Simulation summary

Li$_{2}$SnSe$_{2}$Cl$_{2}$ (space group R-3m, no. 166) by DFT (r2SCAN) => bulk elastic modulus 19 GPa
VB2O4 (space group Cc) by r²SCAN+U => bulk elastic modulus 168 GPa
Li$_{4}$MgZn$_{12}$Al$_{12}$ (space group I-43m, no. 217) by DFT (r2SCAN) => bulk elastic modulus 76 GPa
ZnAl2GeN4 (space group I-4) by DFT (r2SCAN) => bulk elastic modulus 201 GPa
Cs$_{2}$TlAs$_{3}$P$_{4}$ (space group Cc, no. 9) by r²SCAN+rVV10 => bulk elastic modulus 13 GPa
CuBe2GaSe4 (space group I-4) by r²SCAN+rVV10 => bulk elastic modulus 78 GPa
Ag4SbPS6 (space group Cm) by DFT (r2SCAN) => bulk elastic modulus 46 GPa
Ir$_{2}$Te$_{5}$ (space group P1, no. 1) by r²SCAN+rVV10 => bulk elastic modulus 86 GPa
AcN (space group P63mc) by DFT (r2SCAN) => bulk elastic modulus 80 GPa
CaFe3Ti4O12 (space group Im-3) by r²SCAN+U => bulk elastic modulus 217 GPa
alpha-AlF3 (space group R-3c) by DFT (r2SCAN) => bulk elastic modulus 47 GPa; vs measured: bulk modulus 53.06 GPa (powder, 295 K, diamond-anvil X-ray diffraction)
Ta5VC3 (space group P31m) by DFT (r2SCAN) => bulk elastic modulus 263 GPa
KFePtO$_{4}$ (space group P2/m, no. 10) by r²SCAN+U => bulk elastic modulus 80 GPa
Cu$_{3}$Co$_{3}$S$_{8}$ (space group R-3m, no. 166) by DFT (r2SCAN) => bulk elastic modulus 115 GPa
La$_{5}$GaTi$_{4}$O$_{17}$ (space group Pnnm, no. 58) by DFT (r2SCAN) => bulk elastic modulus 156 GPa
CsBaVO₄ (space group P2₁2₁2₁) by DFT (r2SCAN) => bulk elastic modulus 49 GPa